First-principles data

- Eu₂Se₅Y₂ (Cmcm): r2SCAN V/N 28.1 Å3/atom
- K₂LiO₉Sb₃ (P3̄): r2SCAN V/N 14.1 Å3/atom
- YBiIrO5 (P-1): r2SCAN+rVV10 V/N 13.2 Å3/atom
- anhydrite (CaSO4) (Cmcm): r2SCAN V/N 12.7 Å3/atom; vs observed: volume 12.73 Å³/atom (diffraction)
- CrTe (P63/mmc): r2SCAN V/N 23.6 Å3/atom
- LiMnTe₂ (I4̄2d): r2SCAN V/N 30.5 Å3/atom
- Bi₂Pd₂Sn (P3̄m1): r2SCAN+rVV10 V/N 24.4 Å3/atom
- CCr₂ (P3̄m1): r2SCAN V/N 10.1 Å3/atom
- Cr₂NbO₆ (P4̄2₁m): r2SCAN+U V/N 10.4 Å3/atom
- Br₈Fe₇O₁₈Sb₁₀ (P1̄): r2SCAN+U+rVV10 V/N 18.8 Å3/atom; vs observed: volume 18.91 Å³/atom (293 K, diffraction)
- SbTaTe₆V (P1̄): r2SCAN+rVV10 V/N 29.1 Å3/atom
- ordered Ba₀.₄Sr₀.₆O (P3̄m1): r2SCAN V/N 18.5 Å3/atom
- CuMgGe3N5 (P21): r2SCAN V/N 11.5 Å3/atom
- GaRhSb₃Y (P4mm): r2SCAN+rVV10 V/N 23.8 Å3/atom
- Ag4WTe4 (P-43m): r2SCAN+rVV10 V/N 28.9 Å3/atom
- As₄Ni₃Ti₂ (P3m1): r2SCAN+rVV10 V/N 15.3 Å3/atom
- Sc₂Si₃Ti (Cmcm): r2SCAN V/N 16.9 Å3/atom
- BaLaMnF7 (Pna21): r2SCAN+U V/N 14.6 Å3/atom
- Al₂MoTe₄ (C2/m): r2SCAN+rVV10 V/N 31.8 Å3/atom
- NiSe (C2/m): r2SCAN+rVV10 V/N 17.8 Å3/atom; vs observed: NiSe (P63/mmc): volume 15.55 Å³/atom (diffraction)
- Co2VGa (Fm-3m): r2SCAN V/N 11.7 Å3/atom; vs observed: volume 12.08 Å³/atom (diffraction)
- Ca₄O₅Ti (I4̄): r2SCAN+U V/N 13.1 Å3/atom
- Ag₂MoPd (C2/m): r2SCAN V/N 16.2 Å3/atom
- O₄Sc₂Sn (P2₁/c): r2SCAN+rVV10 V/N 14.2 Å3/atom